{"formula": "Ag3O", "sg": "P-31m", "xc": "HSE12", "remark": "doubtful", "calculated band gap [eV]": 0.4}
{"formula": "monoclinic zirconium titanium niobium nitride (Zr3TiNb2N6)", "sg": "C2/m", "xc": "r2SCAN meta-GGA", "density of states within about 0.4 eV of the Fermi level [states/eV per atom]": 0.389, "highest zone-centre vibration of the computed cell [cm⁻¹]": 579.5, "energy of mixing from ZrNbN2 and ZrTiN2 in the P4/mmm structure [meV/atom]": -13.01}
{"formula": "monoclinic magnesium zinc selenide (Mg5ZnSe6)", "sg": "Cm", "xc": "r2SCAN meta-GGA", "energy of formation [eV/atom]": -1.4}
{"formula": "rhombohedral Sr-Cu-Cd compound SrCu2Cd", "sg": "R-3m", "xc": "MACE-MPA-0 (machine-learned potential)", "elastic constant C44 [GPa]": 13.43, "Poisson's ratio (Hill average)": 0.309, "longitudinal speed of sound in a polycrystal [km/s]": 3.127, "transverse speed of sound in a polycrystal [km/s]": 1.645, "elastic Debye temperature [K]": 191.2}
{"formula": "Fe2CoGe", "sg": "P4/mmm", "xc": "HSE06 hybrid DFT", "net moment [μB/atom]": 2.0, "experiment": "Fe2CoGe (F-43m): saturation moment per atom = 1.25 μB (polycrystal, 5 K, SQUID magnetometry at 5 T)"}
{"formula": "WRu2Ni", "sg": "I4/mmm", "xc": "SevenNet-0 (machine-learned potential)", "shear modulus (Hill average) [GPa]": 53.39, "Young's modulus (Hill average) [GPa]": 150.8, "elastic constant C11 [GPa]": 354.2, "elastic constant C12 [GPa]": 262.1, "elastic constant C13 [GPa]": 270.9, "elastic constant C33 [GPa]": 288.6}
{"formula": "hexagonal Au-Zn compound Au3Zn", "sg": "P-6m2", "xc": "rSCAN", "density of states within about 0.2 eV of the Fermi level [states/eV per atom]": 0.293, "mean Fermi velocity [10⁵ m/s]": 10.18}
{"formula": "monoclinic Cu2MnGeSe3Te", "sg": "Cm", "xc": "optB86b-vdW", "remark": "doubtful: it includes the strain energy of another functional's geometry", "energy of formation [eV/atom]": -0.2}
{"formula": "orthorhombic hafnium tin titanium oxide (Hf2SnTiO8)", "sg": "Cmm2", "xc": "PET-OMat-S (machine-learned potential)", "volume [Å³/atom]": 12}
{"formula": "orthorhombic tungsten molybdenum nitride (WMoN)", "sg": "Imma", "xc": "DFT (PBEsol)", "density of states within about 0.2 eV of the Fermi level [states/eV per atom]": 0.500, "Drude plasma energy (mean over directions) [eV]": 4.931, "resistivity times mean free path, ρλ (mean over directions) [10⁻¹⁶ Ω m²]": 10.07}
{"formula": "cubic Sc-Ir-In compound ScIr2In", "sg": "Fm-3m", "xc": "PET-OMAD-S (machine-learned potential)", "volume [Å³/atom]": 16}
{"formula": "tetragonal Mn-Fe-Pt compound MnFe2Pt", "sg": "I4/mmm", "xc": "OFR2", "remark": "not the ground state", "calculated band gap [eV]": 0.0}